Formula, Symmetry, Case, Functional, Remark, Volume [Å³/atom], experiment
Al₆SiGe, "P6̄m2, No. 187", -, DFT-PBE, -, 16.7, -
indium gallium aluminum phosphide InGa₃Al₂P₆, "P4̄m2, No. 115", -2% isotropic strain within the (110) plane, GFN1-xTB (tight binding), -, 22.1, -
K₂BiAsSnS₆, "P3, No. 143", +3% isotropic strain within the (0001) plane, PET-OMat-S (machine-learned potential), -, 29.1, -
intermetallic TiCoCuAl, "P4mm, No. 99", -0.5% [100] uniaxial strain, PET-OMAD-S (machine-learned potential), -, 12.6, -
Ge₃Si, "Cm, No. 8", -, DFT (LDA), -, 21.2, -
tantalum vanadium nitride TaVN₂, "Cm, No. 8", -, MACE-MPA-0 (machine-learned potential), doubtful: it relaxed to a cell whose proportions differ from the given one's by over 8%, 11.5, -
AgCuAl, I4mm, -, PET-OMAD-S (machine-learned potential), -, 14.1, -
SnGeO₄, "Cmmm, No. 65", -, DFT-r2SCAN, -, 10.7, -
hafnium platinum silicide HfPtSi, "Pnma, No. 62", -, DFT-PBEsol, -, 15.7, volume = 15.91 Å³/atom (diffraction)
rhenium chloride ReCl₆, "R3̄, No. 148", 4 GPa, r2SCAN+rVV10, -, 20.7, -
intermetallic NbMoPt₆, "P6̄m2, No. 187", -, PET-OMat-S (machine-learned potential), -, 15.7, -
La₂HfGeO₇, "Cm, No. 8", 5 GPa, MACE-MPA-0 (machine-learned potential), -, 13.2, -
Na2HI, P4/mmm, at 1 GPa, MACE-MPA-0 (machine-learned potential), -, 23.6, -
MoC, P63/mmc, at 10 GPa, DFT-PBE, -, 10.2, -
B20 CoSi, P213, -1.5% biaxial strain in the (001) plane, DFT-PBEsol, -, 10.4, -
tantalum titanium selenide TaTi₃Se₈, "P3̄m1, No. 164", -, PBE+D3(BJ), -, 20.6, -
rock-salt TiN, Fm-3m, +0.75% biaxial strain in the (001) plane, PET-OMat-S (machine-learned potential), -, 9.7, unstrained TiN (Fm-3m): volume = 9.49 Å³/atom (diffraction)
intermetallic PdFeCo₃Ni₃, "P4mm, No. 99", -, AM05, -, 11.0, -
rock-salt LaS, Fm-3m, -, SevenNet-l3i5 (machine-learned potential), -, 25.4, volume = 24.24 Å³/atom (diffraction)
PtIr₃GeSi₃, "Pm, No. 6", +2.4% [010] uniaxial strain, MACE-MPA-0 (machine-learned potential), -, 15.1, -
NaCl-type YbSe, -, +1% isotropic strain within the (001) plane, DFT-PBEsol, doubtful, 24.8, unstrained YbSe (Fm-3m): volume = 26.09 Å³/atom (diffraction)
Zn₃CTe, "Pmmm, No. 47", -, MACE-MPA-0 (machine-learned potential), -, 18.7, -
intermetallic Ni₂AuAg, "Pmm2, No. 25", -1% [100] uniaxial strain, MACE-MPA-0 (machine-learned potential), -, 14.6, -
GdTlSeTe, "R3m, No. 160", -, MACE-MPA-0 (machine-learned potential), -, 33.2, -
hafnium vanadium sulfide HfVS₄, "Pc, No. 7", -, DFT-PBEsol, -, 17.5, -
PbSiC₂, "P3m1, No. 156", -, r2SCAN+rVV10, -, 14.0, -
ScYN2, C2/m, -, DFT-PBE, -, 13.2, -
intermetallic Zr₂Ir, "I4/mcm, No. 140", +0.5% isotropic strain within the (001) plane, PET-MAD-S 1.6 (machine-learned potential), -, 20.5, -
Al₄As₃Sb, "Cm, No. 8", -, SevenNet-l3i5+D3(BJ) (machine-learned potential), -, 24.6, -
Pb2Sn2S2TeSe, Pmm2, +1% biaxial strain in the (001) plane, PET-MAD-S 1.6 (machine-learned potential), -, 30.1, -
scandium aluminum nitride ScAlN₂, "P4/mmm, No. 123", 6 GPa, PET-OMat-S (machine-learned potential), -, 9.9, -
gamma-Zn₃P₂O₈, -, +2% [010] uniaxial strain, DFT (LDA), -, 11.6, unstrained Zn3P2O8 (C2/c): volume = 12.80 Å³/atom (diffraction)